r²SCAN predicts that the (0001) face of SrAg2Al3 (P6/mmm, hexagonal) (terminated by 3 Al, with SrAg2 beneath) has a work function of 4.65 eV. r²SCAN+rVV10 gives the (010) face of Ba4InO (Cmcm, orthorhombic) (terminated by 2 Ba, with In beneath) a work function of 2.30 eV. r²SCAN predicts that the (101) surface of BaFe2As2 (I4/mmm) (ending in As over Fe) has a work function of 4.37 eV. In experiments on BaFe2As2 (122-type iron arsenide, I4/mmm), the work function is 1.8 eV ((001) face, photoemission spectroscopy). r²SCAN+rVV10 gives the (110) face of inverse perovskite Sr3SnO (terminated by a half layer of Sr, with SrSnO beneath) a work function of 1.83 eV. r²SCAN gives the (111) face of ZrCu4Ag (F-43m, cubic) (Zr-terminated, with Cu beneath) a work function of 3.93 eV. r²SCAN predicts that the (0001) face of ZnPtSbO6 (P-31c, trigonal) (terminated by a half layer of Zn, with 3 O beneath) has a work function of 7.54 eV. r²SCAN predicts that the (011) face of SrAgZn (Imm2, orthorhombic) (SrAg-terminated, with Zn beneath) has a work function of 2.59 eV. r²SCAN predicts that the (001) face of Ta3Co5B2 (P4/mbm, tetragonal) (Ta3B2-terminated, with 5 Co beneath) has a work function of 3.97 eV. r²SCAN predicts that the (100) face of ZrPdSb (Pnma, orthorhombic) (Zr-terminated, with Pd beneath) has a work function of 3.12 eV. r²SCAN+U gives the (10-12) face of hexagonal SrNiO3 (P6_3/mmc, hexagonal) (terminated by 2 O, with SrO beneath) a work function of 5.33 eV. r²SCAN predicts that the (0001) surface of HfZrCN (R3m) (ending in Zr over C) has a work function of 4.54 eV. r²SCAN gives the (01-12) surface of LaYNi2P2 (P-3m1) (ending in Ni over P) a work function of 3.25 eV. r²SCAN gives the (112) face of MnFe2B4 (Immm, orthorhombic) (B-terminated, with FeB beneath) a work function of 5.02 eV. r²SCAN predicts that the (0001) face of ThAl3 (P6_3/mmc, hexagonal) (ThAl3-terminated, with ThAl3 beneath) has a work function of 3.84 eV. r²SCAN gives the (10-11) face of Ba5Al5Sn (P-6m2, hexagonal) (terminated by a half layer of Ba, with Al (out of BaAl) and BaAl beneath) a work function of 2.20 eV. r²SCAN gives the (001) face of SrZn2AlGe (Imm2, orthorhombic) (terminated by a half layer of Sr, with Zn beneath) a work function of 2.28 eV. r²SCAN gives the (110) face of Ti6Ir7Al16 (Fm-3m, cubic) (terminated by TiAl2 (out of Ti2Al2), with 2 Al beneath) a work function of 4.56 eV. r²SCAN gives the (001) surface of DyPd2Si2 (I4/mmm) (ending in half a plane of Si over Dy) a work function of 4.31 eV. r²SCAN gives the (111) surface of Ni3Bi2S2 (C2/m) (ending in Ni over S) a work function of 4.42 eV. r²SCAN gives the (110) surface of CaGa4 (C2/m) (ending in Ga over Ga and Ga) a work function of 4.47 eV. r²SCAN gives the (011) face of Y3Rh3Ga8 (Immm, orthorhombic) (Ga-terminated, with Rh beneath) a work function of 4.34 eV. r²SCAN gives the (001) face of Fe4AlSi3 (P4/mmm, tetragonal) (terminated by a half layer of AlSi, with 2 Fe beneath) a work function of 4.35 eV. r²SCAN predicts that the (110) face of CeFe2Al10 (Cmcm, orthorhombic) (terminated by a half layer of Al, with 3 Al beneath) has a work function of 4.29 eV. r²SCAN gives the (110) surface of L12 Ni3Pt (Pm-3m) (ending in 2 Ni over NiPt) a work function of 4.34 eV. r²SCAN predicts that the (001) face of Y2BiO2 (I4/mmm, tetragonal) (Y-terminated, with 2 O beneath) has a work function of 3.99 eV. r²SCAN predicts that the (010) face of MnCo5Al6 (Cmmm, orthorhombic) (Co2Al2-terminated, with MnCoAl2 beneath) has a work function of 4.71 eV. r²SCAN gives the (100) face of WNi6Ga (P4/mmm, tetragonal) (terminated by 4 Ni, with WNi2Ga beneath) a work function of 4.71 eV. r²SCAN gives the (010) face of MgRuO4 (P2/c, monoclinic) (terminated by 4 O, with 2 Ru beneath) a work function of 6.40 eV. r²SCAN gives the (001) face of NpPt (Cmcm, orthorhombic) (NpPt-terminated, with NpPt beneath) a work function of 3.29 eV. r²SCAN gives the (111) surface of Mg3Cr2Al18 (Fd-3m) (ending in 3 Al over Mg3Cr) a work function of 4.22 eV. r²SCAN predicts that the (111) face of gamma′-Fe3NiN (terminated by a half layer of N, with Fe3Ni beneath) has a work function of 5.28 eV. r²SCAN predicts that the (100) face of NpB4 (P4/mbm, tetragonal) (NpB-terminated, with B beneath) has a work function of 3.47 eV.